hexagonal SrPdP in P6_3/mmc by DFT-r2SCAN → volume 22 Å³/atom
RbAsCl6 in R-3 by r2SCAN+rVV10 → energy of formation -1.1 eV/atom
LiUSiO5 in P21/c by DFT-r2SCAN → largest atomic moment 0.89 μB, magnetisation 0.00 T, lead of parallel spins over the best other order -3.8 meV per magnetic atom
cubic thallium pertechnetate (TlTcO4) in P2_13 by r2SCAN+rVV10 → computed band gap 3.0 eV
orthorhombic InAlP2S8 in P222 by optB86b-vdW → volume 27 Å³/atom
rhombohedral K3Pd2H3 in R-3m by DFT-r2SCAN → net moment 0.0 μB/atom
LaAlSi2 in P-3m1 by DFT-r2SCAN → volume 22 Å³/atom; vs measured: volume 21.80 Å³/atom (diffraction)
tetragonal Li5MgSi2 in P-4m2 by DFT-r2SCAN → volume 15 Å³/atom
rhombohedral Li4CoAl3O8 in R-3m by r2SCAN, of the electrons alone, at long wavelengths → refractive index 1.865, birefringence 0.164
rhombohedral LiMg2Sn2 in R-3m by DFT-r2SCAN → net moment 0.0 μB/atom
orthorhombic K2Li2Be3F10 in P2_12_12 by r2SCAN, of the electrons alone, at long wavelengths → birefringence 0.016, refractive index 1.292
orthorhombic distrontium cuprate (Sr2CuO3) in Immm by DFT-r2SCAN → computed band gap 1.1 eV; vs measured: band gap 1.5 eV (single-chain cuprate)